DFT results

Ti3MoN2 in C222 / DFT-PBE / formation enthalpy -1.07 eV atom⁻¹
half-Heusler TaFeSb, -1% biaxial strain in the (001) plane / DFT-PBEsol / density ρ 11.83 g cm⁻³ / average nearest-neighbor distance ⟨d_NN⟩ 2.538 Å / minimum first-shell distance around Ta 2.538 Å / largest Ta–ligand distance in the first coordination shell 2.538 Å / (001) out-of-plane strain 0.642 %
ZrNb2MoN4 in P3m1 / DFT-PBEsol / electronic DOS in a window of about ±0.2 eV centered on the Fermi energy 0.307 states/eV per atom
SrVO2Se in P4/mmm / DFT (LDA) / density ρ 5.595 g cm⁻³ / average nearest-neighbor distance ⟨d_NN⟩ 2.210 Å / a 3.909 Å / c-axis lattice parameter 4.847 Å / average V-site bond length (4 nearest neighbors) 1.954 Å
η-Cu2In / DFT-PBEsol / electronic DOS in a window of about ±0.2 eV centered on the Fermi energy 0.179 states/eV per atom
Li2TaNbO6 in I4mm, +1.5% biaxial strain in the (001) plane / MS2 / computed energy band gap 1.97 eV
Sc7AlN8 in P2/m / DFT-PBE / average Al-site bond length (6 nearest neighbors) 2.172 Å
KNaSbNbO6 in Pmmm / DFT-PBE / lowest zone-center optical phonon frequency (negative if imaginary) -138.6 cm^-1
Ba2TiPbO6 in P4/mmm / MACE-MPA-0 (machine-learned potential) / Hill shear modulus 69.29 GPa / VRH-averaged elastic modulus E 174.9 GPa / elastic tensor component C11 216.7 GPa / elastic tensor component C12 74.14 GPa / elastic tensor component C13 74.30 GPa / elastic tensor component C33 223.2 GPa
Hf2Zr2Si3Ge in Pm, +2.4% biaxial strain in the (001) plane / DFT-PBEsol / electronic DOS in a window of about ±0.2 eV centered on the Fermi energy 0.276 states/eV per atom / strain energy E_s 15.76 meV per atom / avg. in-plane stress (+ = tension) 6.045 GPa
GeSi3 in P-4m2, +3% biaxial strain in the (100) plane / GFN1-xTB (tight binding) (remark: doubtful: the gap is so narrow that the bands may be crossed or inverted) / computed energy band gap 0.04 eV
zinc-blende CdS in F-43m, -3% biaxial strain in the (111) plane / SevenNet-l3i5 (machine-learned potential) / V/N 25.3 Å³/atom; vs experiment: unstrained CdS (F-43m): volume 24.81 Å³/atom (diffraction)
SrMgFeH6 in F-43m, on the lattice of CaMgFeH6 / mBJ / computed energy band gap 3.00 eV
TiMoRu2 in P4/mmm / DFT-PBEsol / formation enthalpy -0.27 eV atom⁻¹
GaAlN2 in P3m1, P3m1 order with 38% unlike pairs / DFT-PBE / V/N 11.2 Å³/atom
Nb in Im-3m, at 5 GPa / DFT-PBEsol / electronic DOS in a window of about ±0.2 eV centered on the Fermi energy 1.448 states/eV per atom / mean magnitude of the group velocity on the Fermi surface 5.851 10⁵ m/s / melting point 2821 K; vs experiment: Nb (Im-3m) at ambient pressure: melting point 2740 K
PtIrNi2Si4 in Pm / DFT-PBE / electronic DOS in a window of about ±0.2 eV centered on the Fermi energy 0.289 states/eV per atom
Ge5SiN8 in Pm / HSE06@PBE / computed energy band gap 3.74 eV
HfZrAs3Se in P4mm, +3% biaxial strain in the (110) plane / DFT (LDA) / (110) out-of-plane strain -1.456 %
PtPb4 in Ccce / PET-MAD-S 1.6 (machine-learned potential) / Hill shear modulus 13.37 GPa / VRH-averaged elastic modulus E 36.01 GPa / polycrystalline Poisson's ratio ν (Hill average) 0.347 / polycrystalline longitudinal sound velocity 2.172 km/s / S-wave velocity of the polycrystalline material 1.052 km/s / elastic Debye temperature θ_D 115.7 K
CdZnS2 in R3m, +3.38% shear strain between [11-20] and [1-100] / DFT-PBE / harmonic mean of the directional hole effective masses 0.362 m₀ / strain energy E_s 2.096 meV per atom / shear stress σ_s 0.866 GPa
CuZn in R-3m, +2.25% biaxial strain in the (0001) plane / DFT-PBE (remark: doubtful) / strain energy E_s 9.208 meV per atom
wurtzite gallium nitride in P6_3mc, -0.5% biaxial strain in the (0001) plane / PBEsol+D3(BJ) / V/N 11.3 Å³/atom; vs experiment: unstrained GaN (P63mc): volume 11.52 Å³/atom (diffraction)
Bi2CoAlO6 in R3 / DFT-r2SCAN / density ρ 9.023 g cm⁻³ / average nearest-neighbor distance ⟨d_NN⟩ 1.989 Å / a 5.380 Å / c-axis lattice parameter 13.21 Å / average Co-site bond length (6 nearest neighbors) 1.935 Å